Calculated properties

DFT (PBE) gives a (11-20)-oriented surface of ordered Mg0.5Zn0.5O (R-3m) (9.1 Å film) a calculated band gap Eg of 1.1 eV. In experiments on Mg0.5Zn0.5O (alloy, P63mc), the band gap is 4.5 eV (film).
rev-vdW-DF2 gives a (010)-oriented surface of BaAg2TiS4 (I222) (3.5 Å film) a CBM depth below vacuum of 4.3 eV.